Formula, Symmetry, System, lab value, Method, Remark, Result
RhIrPt, Cmcm, -, -, DFT-r2SCAN, -, K0 304 GPa
ReAuAlSi, P4/nmm, "(001) slab, slab: large", -, RPBE, -, E_ads of COOH (RPBE) 0.13 eV; E_ads of HCOO (RPBE) -0.38 eV; difference in adsorption energies ΔΔE_ads(COOH − HCOO) at the RPBE level 0.52 eV
K6Hf12N17, P2/m, -, -, DFT-r2SCAN, -, modulus of rigidity (G) 82 GPa; Young's modulus E 204 GPa
TaNiAl, F-43m, V_Ni (q = 0), -, DFT-r2SCAN, -, ΔM_tot per vacancy 0.00 μB
hafnium titanate, R3, -, HfTiO4 (Pbcn): density 7.21 g/cm³, DFT-r2SCAN, -, density 6.77 g cm⁻³; signed distance to the hull of all other phases (positive above) 163 meV/atom; E_coh 7.15 eV/atom
Ti4WC4N, Cmcm, (113) slab, -, DFT-r2SCAN, -, surface formation energy 3.4 J m-2
SrAcAlTiO6, F-43m, (110) slab, -, DFT-r2SCAN, may be polar, surface formation energy 4.2 J m-2
Al2Ge3O9, P321, -, -, DFT-r2SCAN, -, K0 110 GPa
Ag4MgCd8In3Se15I, Pm, (11-1) slab, -, DFT-r2SCAN, -, surface formation energy 0.4 J m-2
Rb2Y3BO4N2, R-3m, -, -, an estimate of Ce³⁺'s light (PBEsol ΔSCF and a learned potential's force constants), -, estimated Ce³⁺ Stokes shift 0.23 eV; estimated PL linewidth of each Ce(III) doublet component at room temperature 206 meV
Li5Nb4SbF30, P3, (0001) slab, -, r2SCAN+rVV10, -, ionization potential (semilocal DFT) 10.94 eV; E_vac − E_CBM (semilocal DFT) 4.80 eV
Mg2CoNi3, P63/mmc, interstitial H, -, DFT-r2SCAN, -, change in the cell's net magnetic moment due to a single hydrogen interstitial -0.16 μB; loss of net moment upon insertion of a single hydrogen atom 0.16 μB
Th4HfGe3, I4/mcm, -, -, DFT-PBEsol, -, mean atomic volume 24 Å³ per atom
L12 hafnium trialuminide, -, -, -, DFT-PBEsol, -, mean atomic volume 17 Å³ per atom
Sc3PbB5, R-3m, -, -, DFT-r2SCAN, -, calculated band gap 0.0 eV
Ti4TcO10, I41/a, -, -, DFT-r2SCAN, -, formation enthalpy -3.0 eV/atom
Tl2TiO3, Pnma, (101) slab, -, DFT-r2SCAN, -, ionization potential (IP) 4.7 eV
Nb11Mo6ReO48, P1, -, -, DFT-HSE06, -, calculated band gap 1.2 eV
TiO, P-62m, -, -, r2SCAN+U, -, maximum on-site magnetic moment 0.56 μB; spontaneous magnetization 0.00 T; unsigned degree of spin polarisation at EF 0.00 %; min(E_non-FM) − EFM -23 meV per magnetic atom
TaS2Cl2, C2/m, -, -, "the study of doping limits (r2SCAN+rVV10, against HSE06's band edges)", -, p-type doping limit above the VBM -0.30 eV; n-type doping limit below the CBM 0.62 eV
Ta2Te, P4/nmm, -, -, DFT-PBEsol, -, net spin moment 0.0 μB/atom
ScCo2P2, P-3m1, -, -, DFT-r2SCAN, -, formation enthalpy -0.9 eV/atom
Eu2Pa2O7, Fd-3m, (110) slab, -, DFT-r2SCAN, -, workfunction 2.5 eV
In31MoSe40S8, P1, -, -, r2SCAN+rVV10, -, K0 38 GPa
Mg4Zn7Al10, P-3, (10-11) surface, -, DFT-r2SCAN, -, workfunction 4.0 eV
Ag16PbBe8Ge7O32, I-4, -, -, DFT-HSE06, -, net spin moment 0.0 μB/atom
PtCuZnGa, F-43m, -, -, r2SCAN+rVV10, -, density 12.05 g cm⁻³; E_coh 4.12 eV/atom; DOS at EF 0.265 per eV per atom
K3SnBS5, Cm, -, -, r2SCAN+rVV10, -, net spin moment 0.0 μB/atom
LaBe3CoAlO7, P31c, -, -, r2SCAN+U, -, calculated lowest direct bandgap 3.49 eV; bandgap calculated with spin–orbit coupling (SOC) 3.44 eV
Hf2Zr6C7, P4_332, -, -, DFT-r2SCAN, -, mean atomic volume 14 Å³ per atom
AgCuSiSe3, Cc, -, -, DFT-HSE06, -, calculated lowest direct bandgap 1.35 eV; bandgap calculated with spin–orbit coupling (SOC) 1.32 eV
V17S32, C2/m, -, -, DFT-r2SCAN, -, density 3.54 g cm⁻³; signed distance to the hull of all other phases (positive above) 27 meV/atom; E_coh 4.61 eV/atom; DOS at EF 0.31 per eV per atom